First-principles data

Formula & Symmetry & measured & Functional & Remark & Top optical phonon [cm-1] \\
\hline
chalcopyrite zinc germanium dinitride & - & ZnGeN2 (Pna21): highest zone-centre phonon = 785.9 cm⁻¹ (single crystal, polarized micro-Raman) & DFT (r2SCAN) & without LO-TO splitting & 766 \\
cubic Sr$_4$MnSn$_3$O$_{12}$ & Im$\bar{3}$m & - & r2SCAN+U & has imaginary modes; without LO-TO splitting & 835 \\
tetragonal Pr$_2$MgNi$_2$ & P4/mbm & - & DFT (r2SCAN) & without LO-TO splitting & 217 \\
MoO(PO4) & Cc & - & r2SCAN+U & without LO-TO splitting & 1144 \\
Ag2Ga2Te3S & C2 & - & r2SCAN+rVV10 & without LO-TO splitting & 321 \\
Sr2NiO4 & Fd-3m & - & r2SCAN+U & has imaginary modes; without LO-TO splitting & 575 \\
orthorhombic AsPO$_5$ & P2$_1$2$_1$2$_1$ & - & DFT (r2SCAN) & without LO-TO splitting & 1177 \\
pyrochlore iridate Y$_2$Ir$_2$O$_7$ & - & highest zone-centre phonon = 700 cm⁻¹ (polycrystal, 295 K, Raman scattering) & DFT (r2SCAN) & without LO-TO splitting & 677 \\
tetragonal Zn$_2$GeSiAs$_4$ & I$\bar{4}$2m & - & DFT (r2SCAN) & without LO-TO splitting & 401 \\
CuZnF5 & P21/c & - & DFT (r2SCAN) & without LO-TO splitting & 605 \\
orthorhombic C$_4$H$_8$Cl$_3$MnN & Cmc2$_1$ & - & r2SCAN+rVV10 & has imaginary modes; without LO-TO splitting & 3380 \\
AuAlSe2 & P42/m & - & r2SCAN+rVV10 & without LO-TO splitting & 429 \\
cubic Zr$_3$Zn$_3$N & Fd$\bar{3}$m & - & DFT (r2SCAN) & without LO-TO splitting & 536 \\
hexagonal Fr$_3$V$_2$Br$_9$ & P6$_3$/mmc & - & r2SCAN+U+rVV10 & without LO-TO splitting & 277 \\
half-Heusler HfCoAs & - & - & DFT (r2SCAN) & without LO-TO splitting & 248 \\
rhombohedral La$_2$CuRhO$_6$ & R$\bar{3}$ & - & DFT (r2SCAN) & without LO-TO splitting & 566 \\